Compound & Symmetry & Case & Functional & Remark & Volume [Å³ per atom] & experiment \\
\hline
tetragonal BiInO2Te & I4mm, no. 107 & - & DFT-PBE & - & 19.8 & - \\
monoclinic MgCu3O4 & Cm, no. 8 & at a pressure of 5 GPa & MACE-MPA-0 (machine-learned potential) & - & 11.4 & - \\
GeSi4C5 & R3m & - & GFN1-xTB (tight binding) & - & 11.5 & - \\
orthorhombic GeSi3O8 & Fmm2, no. 42 & - & DFT-PBE & - & 19.1 & - \\
orthorhombic WHfO4 & Cmmm, no. 65 & - & PET-OMat-S (machine-learned potential) & doubtful: it relaxed to a cell whose proportions differ from the given one's by over 8% & 12.6 & - \\
tetragonal SrRuO3 & I4/mcm, no. 140 & +1% [110] uniaxial strain & CHGNet 0.3.0 (machine-learned potential) & - & 12.6 & unstrained SrRuO3 (Pnma): volume = 12.08 Å³/atom (diffraction) \\
BaAu5 & P6/mmm & - & DFT-PBEsol & - & 21.3 & volume = 21.23 Å³/atom (diffraction) \\
W3Mo5N8 & C2/m & -2% uniaxial strain along [001] & DFT-r2SCAN & doubtful: the cell may not be fully relaxed & 9.9 & - \\